Computed values

* Cd1 K2 O4 Pb1 (P2/m): HSE06 theoretical Eg (direct) 2.373 eV
* Ba2In2O5 (I-42m): DSH theoretical Eg (direct) 4.531 eV; vs experimental value: Ba2In2O5 (Ima2): optical gap 2.94 eV (at an unstated temperature, by diffuse reflectance spectroscopy, on a polycrystal)